Calculated properties

GaGe₂Sb (space group I4̄2d), interstitial Pd (Pdᵢ) by r²SCAN+rVV10 → binding energy of one added Pd atom -0.54 eV, volume that one added Pd atom takes up 12.0 Å³, change of the cell's net moment with one Pd atom added 0.00 μB
Si₂BAs (space group I4̄2d) by r²SCAN → volume 16.2 Å³ per atom
NbSe3 (space group P21/m), (201) surface by r²SCAN+rVV10 → surface energy 0.19 J/m²
ordered CdSiSb₁.₅P₀.₅ (space group C2), (311̄) surface by r²SCAN (remark: may be polar) → surface energy 0.59 J/m²
TiW₁₅Rh₄₈ (space group Fmm2) by r²SCAN → net moment 0.00 μB per atom
K₆Si₂O₇ (space group P2₁/c), neutral Si vacancy (V_Si) by r²SCAN → change of the net moment by a vacancy 0.00 μB
Ba₃P₂O₆ (space group R3̄m) by r²SCAN → volume 17.2 Å³ per atom
GdMn3V4O12 (space group Im-3) by HSE06 → energy of formation -2.57 eV per atom
Ba₄OF₆ (space group P4₂/nmc) by PBE0 → volume 21.6 Å³ per atom
FeZr₃₁N₃₂ (space group Pm3̄m) by r²SCAN (remark: the magnetic order is undecided) → net moment 0.00 μB per atom
BaCu₂GeS₄ (space group P3₁21) by r²SCAN → density 4.47 g/cm³, energy above competing phases -3 meV/atom, cohesive energy 4.16 eV/atom [experiment: BaCu2GeS4 (trigonal): density 4.32 g/cm³ (experimental density)]
Y₅SbTe₄ (space group I4/m), element: Sb by r²SCAN+rVV10, calibrated → isomer shift of ¹²¹Sb 1.79 mm/s
ZnInAlO₄ (space group Imma), (110) surface by r²SCAN → adsorption energy of NH3 on a metal or metalloid ion -1.13 eV
Ce₂Nd₂O₇ (space group Cmcm) by G0W0 from r²SCAN (remark: 4f levels left out) → theoretical excess of the least direct gap over the band gap by G0W0, before the exciton 0.05 eV
pyrite-type platinum pernitride by r²SCAN (remark: no self-trapped carrier was found) → hole self-trapping energy 0.00 eV
ZnAl₄S₇ (space group Pmn2₁) by an optimally tuned hybrid (PBE-based, with a spin-orbit correction) → theoretical excess of the least direct gap over the band gap, by the optimally tuned hybrid 0.11 eV
BaNi2Sb2 (space group C2/m) by r²SCAN → volume 23.2 Å³ per atom
HoAsO4 (space group I41/amd) by r²SCAN (remark: 4f moments left out) → net moment 0.00 μB per atom
MnCo₅Ga₄ (space group P4/mmm) by r²SCAN, from the Fermi surface → mean plasma frequency 3.91 eV
ZnBe₂₆Se₂₇ (space group F4̄3m) by HSE06 → theoretical band gap 3.49 eV
Ti₃Ge₂ (space group P4/mbm), (221) surface by PBEsol → surface energy 2.01 J/m²
Mn₃Co₂₀B₆ (space group Fm3̄m) by r²SCAN → largest atomic moment 3.47 μB, magnetisation 1.54 T, size of the spin polarisation at Fermi level 36 %, lead of parallel spins over the best other order 26 meV per magnetic atom [experiment: Mn3Co20B6 (alloy, Fm-3m): saturation moment per atom 0.6931 μB (6 K, SQUID magnetometry)]
LiPbInO4 (space group P4322) by r²SCAN+rVV10 → net moment 0.00 μB per atom
ZnTeO₄ (space group P2/c) by HSE06 → theoretical band gap 2.71 eV